LaLuNb2O8 (lanthanum lutetium niobium oxide) in Cm, +1% biaxial strain in the (001) plane; HISS; calculated minimum direct energy gap: 5.274 eV
Ga4PAs2Sb in R3m; PET-OMAD-S (machine-learned potential); bulk elastic modulus: 62 GPa
Ge2BiInSe5 in Cm; PET-OMat-S (machine-learned potential); V/N: 27.5 Å³/atom
ScSb3Se4Te2 in Cm; r2SCAN+D3(BJ); softest optical mode frequency at q = 0 (negative if unstable): 43.77 1/cm
intermetallic SrPtZnAl2 in I4mm; GGA-PBEsol; softest optical mode frequency at q = 0 (negative if unstable): 91.68 1/cm; phonon-limited basal-plane resistivity at room temperature: 16.14 micro-ohm cm; c-axis resistivity due to electron-phonon scattering at room temperature: 28.92 micro-ohm cm; λ_ep: 0.549; electron mean free path λ (300 K): 6.655 nm
CrSe2 (chromium selenide) in Cmcm; rVV10; Γ-point frequency of the computational cell's topmost phonon branch: 363.2 1/cm; maximum spin magnetic moment on a single atom: 0.961 μB
Ga2SiSe in I-42d; DFT-LDA; softest optical mode frequency at q = 0 (negative if unstable): 67.64 1/cm
GeSb4Se7 in P-3m1, +3% shear strain between [1-100] and [0001]; TPSS (remark: doubtful: the gap is so narrow that the bands may be crossed or inverted); calculated energy gap: 0.10 eV
SrMgPtGe2 (strontium magnesium platinum germanide) in I-4m2, +1.5% biaxial strain in the (001) plane; PET-MAD-S 1.6 (machine-learned potential); V/N: 20.8 Å³/atom
BaGe2Si2 in P-3m1; DFT-LDA; density of states within about 0.2 eV of the Fermi energy: 0.275 states/eV per atom
Mg4TiSiO8 in F-43m; PET-OMAD-S (machine-learned potential); V/N: 10.0 Å³/atom
BaVNiP2 (barium vanadium nickel phosphide) in I-4m2, +0.8% biaxial strain in the (110) plane; GGA-PBEsol; out-of-plane strain ε_⊥ for the (110) orientation: -0.444 %
tetragonal rutile SnO2, +3.6% shear strain between [001] and [110]; HISS; calculated energy gap: 4.37 eV [experiment: SnO2 (P42/mnm): band gap = 3.6 eV (n-type)]
Cd4HgS5 in R3m, at 8 GPa; Stillinger-Weber (force field); softest optical mode frequency at q = 0 (negative if unstable): 45.72 1/cm
intermetallic Ag2Zn3 in R-3m; PET-MAD-S 1.6 (machine-learned potential); softest optical mode frequency at q = 0 (negative if unstable): 86.30 1/cm
InSb-I; r2SCAN meta-GGA; mean κ_lat (T = 300 K): 15.89 W/(m K); orientation-averaged phonon thermal conductivity at room temperature for isotopically pure material: 16.00 W/(m K) [experiment: thermal conductivity = 20 W/(m K) (300 K)]
BaScSiF in P4/nmm, -1.5% biaxial strain in the (100) plane; GW (G₀W₀@r2SCAN); calculated minimum direct energy gap: 1.732 eV
intermetallic NaSrBi in F-43m; PET-MAD-S 1.6 (machine-learned potential); bulk elastic modulus: 22 GPa
B4N2PAs in P3m1; r2SCAN-L; V/N: 9.3 Å³/atom
Ba2GeO4 in I4/mmm; HSE06+BSE; electron–hole binding energy of the lowest direct excitonic state: 0.555 eV; first bright exciton energy E_X: 4.047 eV; refractive index at λ = 589 nm from the Bethe–Salpeter equation: 2.118 [experiment: Ba2GeO4 (orthorhombic, Pnma): refractive index = 1.87 (at 589 nm, greatest principal value)]
intermetallic Ru2PtNi in P4mm; MS1; density of states within about 0.2 eV of the Fermi energy: 1.134 states/eV per atom; mean Fermi speed: 4.045 10⁵ m/s
GeBiTe2Se in C2; HSE06+D3(BJ); calculated minimum direct energy gap: 0.466 eV
tetragonal scheelite BiVO4 in I41/a; CAM-B3LYP; calculated energy gap: 6.40 eV
SrSiN2 in I-42d; PET-MAD-S 1.6 (machine-learned potential) (remark: without LO-TO splitting); ω_max(Γ): 921 1/cm
NaAg3ZrSe4 (sodium silver zirconium selenide) in P-43m, +2% biaxial strain in the (111) plane; M08-HX; calculated minimum direct energy gap: 4.887 eV
Fe2CoGe (iron cobalt germanide) in P4/mmm; BEEF-vdW; V/N: 11.9 Å³/atom
Si3C in R3m; vdW-DF2; V/N: 15.9 Å³/atom
Ba2BeN2 (barium beryllium nitride) in I4/mmm, -1.5% uniaxial strain along [100]; GGA-PBEsol (remark: without LO-TO splitting); ω_max(Γ): 1183 1/cm
Ba2InO3F in P4/nmm; evGW@r2SCAN; calculated energy gap: 4.20 eV [experiment: band gap = 4.28 eV (powder, diffuse reflectance)]
W2IrPt in P4/mmm; SOGGA; formation energy: -0.27 eV/atom
ordered Na0.5Li1.5S in P-4m2; GGA-PBEsol; V/N: 17.2 Å³/atom
ordered MgS0.5Se0.5 in P-4m2, +0.5% biaxial strain in the (100) plane; GGA-PBEsol (remark: without LO-TO splitting); ω_max(Γ): 325 1/cm